Simulation summary

Sc₄Zr₃TiIn₄ in C2/m, no. 12 by r2SCAN meta-GGA => magnetic moment 0.58 μB/atom
Co4Ti3Fe in Im-3m by r²SCAN+rVV10 => magnetic moment 0.94 μB/atom
Fe₃Ni₂ in C2/m, no. 12 by r2SCAN meta-GGA => magnetic moment 1.96 μB/atom [measured: Fe0.6Ni0.4 (alloy, Fm-3m): saturation moment per atom 1.8 μB (experimental value quoted from Swartzendruber et al.)]
CoGa2Se4 in I-42m, +1.5% biaxial strain in the (001) plane, other dimensions held by TASK => magnetic moment 0.00 μB/atom
Fr₂MnI₄Cl₂ in I4/mmm, no. 139 by WC => magnetic moment 0.35 μB/atom
FePt₂Ni in P4/mmm, no. 123, -0.75% [001] uniaxial strain by r2SCAN meta-GGA => magnetic moment 1.29 μB/atom
Hf₃VN in Pm3̄m, no. 221, same cell size and shape as Hf₃TiN by MVS => magnetic moment 0.18 μB/atom
2H-VTe₂ by HSEsol => magnetic moment 0.35 μB/atom